Q: What does DFT (PBEsol) give for trigonal Rh3Co7 in P3m1, no. 156 (-2% biaxial strain in the (0001) plane)?
A: The magnetic moment per atom is 1.21 μB per atom.

Task: estimate the DFT (PBEsol) result for rhombohedral FePdNi2 in R3m, no. 160.
Answer: magnetic moment per atom 1.05 μB per atom

Task: estimate the PET-OMat-S (machine-learned potential) result for orthorhombic InGa2N2Sb in Imm2, no. 44.
Answer: formation energy from the elements -0.06 eV/atom

Q: What does DFT (r2SCAN) give for rhombohedral ordered In0.75Ga0.25P in R3m, no. 160?
A: The calculated energy band gap is 0.90 eV.
In experiments on In0.75Ga0.25P (P63mc), the band gap is 1.6 eV (nanostructure, 10 K, photoluminescence assigned to band-to-band emission).

Task: estimate the DFT-LDA result for trigonal Ge5C in P3m1, no. 156.
Answer: V/N 18.7 Å^3/atom

Q: What does DFT (PBEsol) give for monoclinic trititanium pentoxide (Ti3O5) in C2/m, no. 12 (+0.5% biaxial strain in the (100) plane)?
A: The V/N is 10.7 Å^3/atom.
As measured, unstrained Ti3O5 (C2/m) has a volume of 10.93 Å³/atom (diffraction).

Q: What does DFT (PBEsol) give for hexagonal MgCd2Se3 in P63mc, no. 186?
A: The V/N is 27.6 Å^3/atom.

Task: estimate the mBJ result for orthorhombic Sc3Al2GaN6 in Pmm2, no. 25 (on the lattice of Sc3Al2InN6).
Answer: calculated energy band gap 1.91 eV